crystal & space group & theory & result & lab value \\
\hline
tetragonal Ni3Sn & I4/mmm, No. 139 & r2SCAN & basal-plane ρλ 12.77 10⁻¹⁶ Ω m²; ρ_0λ along c 6.084 10⁻¹⁶ Ω m²; total-energy difference E − E_Pm-3m 21.59 meV/atom & - \\
KNaSnF6 & P312 & PBEsol & cell volume per atom 17.6 Å³/atom & KNaSnF6 (Pna21): volume 15.98 Å³/atom (diffraction) \\
tetragonal Ti3NbPdPt & I4/mmm, No. 139 & PBEsol & enthalpy of formation -0.52 eV atom⁻¹ & - \\
BeSiN2 & I-42d & PBEsol & one-third of the trace of the high-frequency dielectric tensor 4.443; long-wavelength index of refraction (isotropic average) 2.108; Δn (n_e − n_o) -0.041 & - \\